Computed values

[r2SCAN] Ag2HfSO6 (R3): atomic volume = 12.3 Å3/atom
[BEEF-vdW] TiPt3Li2 (Cmmm, no. 65): atomic volume = 14.3 Å3/atom
[LDA] BeTe (P-3m1): atomic volume = 22.0 Å3/atom
[HSE06] Pb3SnS4 (C2/c, no. 15), -1.5% strain applied along the [001] axis: atomic volume = 25.9 Å3/atom
[r2SCAN+rVV10] ReMoSe4 (Cmm2): atomic volume = 20.9 Å3/atom
[r2SCAN] MgSc3Ni2 (P4/mmm, no. 123): atomic volume = 18.3 Å3/atom
[PET-OMat-S (machine-learned potential)] InGa3NAs3 (P3m1, no. 156): atomic volume = 22.1 Å3/atom
[r2SCAN] TiTa2NiAl8 (Pmm2, no. 25): atomic volume = 15.2 Å3/atom
[rigid-ion Morse (force field)] Ti3SnO8 (P2), -0.75% uniaxial strain along [100]: atomic volume = 10.7 Å3/atom
[r2SCAN+D3(BJ)] W4Te7S (Pm, no. 6), biaxially strained by +0.75% in the (001) plane: atomic volume = 25.3 Å3/atom
[r2SCAN] CaLa2O4 (Fd-3m, no. 227): atomic volume = 18.6 Å3/atom
[mBEEF] MoNi5Si6 (P4mm, no. 99): atomic volume = 11.7 Å3/atom
[HSE06+D3] C18H4Cl4Sb4S4 (P-1, no. 2) (remark: doubtful: it relaxed to a cell whose proportions differ from the given one's by over 8%): atomic volume = 18.5 Å3/atom
[SevenNet-0 (machine-learned potential)] W5Al2C3 (R-3m, no. 166), 5 GPa: atomic volume = 12.5 Å3/atom
[r2SCAN] 15R-ZnS, biaxially strained by +1.5% in the (0001) plane: atomic volume = 20.0 Å3/atom [experiment: unstrained ZnS (15-layer polytype, R3m): volume 19.85 Å³/atom (diffraction)]
[PBEsol] BaAg2IrF8 (P2/m, no. 10), biaxially strained by +1.5% in the (100) plane: atomic volume = 15.6 Å3/atom